First-principles data

Formula & Symmetry & System & Theory & Remark & Volume per atom [A^3/atom] & experimental value \\
\hline
MgAl2O4 spinel & Fd-3m, no. 227 & (110) biaxial strain, ε = -3% & DFT-r2SCAN & - & 9 & unstrained MgAl2O4 (Fd-3m): volume 9.45 Å³/atom (diffraction) \\
MoB2 & Pmmn & - & DFT-r2SCAN & - & 10 & MoB2 (P6/mmm): volume 8.27 Å³/atom (diffraction) \\
Sc2Ni2Ge & Immm, no. 71 & (010) biaxial strain, ε = +1% & DFT-r2SCAN & - & 16 & - \\
Co3SiAl2 & P4/mmm, no. 123 & - & PET-OMat-S (machine-learned potential) & - & 11 & - \\
SnGeSTe & R3m & +2.4% biaxial strain in the (0001) plane & DFT-PBEsol & - & 26 & - \\
Mg2AgAlTe4 & I-42m & - & DFT (LDA) & - & 31 & - \\
ScCo2Al & Fm-3m, no. 225 & - & HSE03 & doubtful: the run may have ended in a false, metastable or unconverged electronic or spin state & 13 & - \\
LaHfAu2Ga2 & P-6m2, no. 187 & - & DFT-r2SCAN & - & 21 & - \\
Co4Al3Si & P4/mmm, no. 123 & - & DFT-PBEsol & - & 11 & - \\
V2Al & Cmcm, no. 63 & at p = 9 GPa & r2SCAN+D3(BJ)-ATM & - & 13 & - \\
Mg3Rh3Ge & R-3m & - & AM05 & - & 16 & - \\
Ti7Ir & Pm-3, no. 200 & - & OFR2 & - & 16 & - \\
LuMn2O6 & P-31m, no. 162 & - & DFT-r2SCAN & - & 11 & - \\
RbNaTeI6 & P312, no. 149 & - & PET-MAD-S 1.6 (machine-learned potential) & doubtful: it relaxed to a cell whose proportions differ from the given one's by over 8% & 50 & - \\
Hg2Zn3Se4Te & R3m, no. 160 & (0001) biaxial strain, ε = +0.5% & DFT-PBEsol & - & 26 & - \\
TaAg2Cu3 & P4mm, no. 99 & - & DFT-HSE06 & - & 15 & - \\